Computed values

Q: What does r2SCAN meta-GGA give for monoclinic NaHf₇Si₇Te₇ (C2/c, #15)?
A: The bulk modulus B0 is 35 GPa.

Q: What does HSE06 hybrid DFT give for Rb2Ta2WTeO12 (C2/m)?
A: The computed Eg (direct) is 4.66 eV, the ρ is 6.29 g/cc and the E_hull (compound itself excluded from the hull) is 4 meV per atom.

Task: estimate the r2SCAN meta-GGA result for monoclinic PbGe₁₂Si₁₁O₄₈ (C2, #5).
Answer: net magnetization 0.00 μB per atom

Task: estimate the r2SCAN meta-GGA result for orthorhombic RbLa₂InO₅ (Pnma, #62).
Answer: shear modulus 42 GPa and modulus of elasticity 112 GPa

Q: What does r2SCAN+rVV10 give for cubic Ga₆AlAs₄Te₄ (F4̄3m, #216)?
A: The net magnetization is 0.00 μB per atom.

Task: estimate the HSE06 hybrid DFT result for CsCuHfSe3 (Pnma).
Answer: computed Eg (direct) 1.15 eV and computed band gap with SOC 1.13 eV
Measurements on CsCuHfSe3 (Cmcm) find a band gap of 1.2 eV (powder, diffuse reflectance).

Q: What does an estimate of Ce³⁺'s light (PBEsol ΔSCF and a learned potential's force constants) give for Li2Ba2Mg2Al2GeSiN8 (C2)?
A: The estimated ΔE_Stokes(Ce³⁺) is 0.15 eV and the estimated PL linewidth of each Ce(III) doublet component at room temperature is 160 meV.

Q: What does HSE06 hybrid DFT give for monoclinic TlScSiS₄ (P2₁, #4)?
A: The computed energy band gap is 3.15 eV.

Q: What does DFT (PBEsol) give for a (101̄2)-oriented trigonal Y₂Pt₄GaPb surface (P3̄m1, #164)?
A: The work function Φ is 3.86 eV.

Task: estimate the r2SCAN meta-GGA result for a (113)-oriented tetragonal Pd₅Au₄Sn surface (P4̄m2, #115).
Answer: work function Φ 4.94 eV

Task: estimate the the study of adsorption in HSE06+D4 (starting from r2SCAN's structures) result for a (0001)-oriented trigonal AgScZr₂Te₆ surface (P3̄1m, #162) (remark: at this coverage).
Answer: H adsorption energy (HSE06+D4) 1.08 eV and ΔΔE_ads(H − CO) with the D4-corrected HSE06 hybrid functional 1.74 eV

Q: What does a learned potential (on structures that it relaxed and DFT didn't) give for NaLaTa2O7 (Imma) (ion: O, by: vacancy, directions: 1)?
A: The O vacancy migration barrier along the lowest-energy path (machine-learning potential) is 3.09 eV.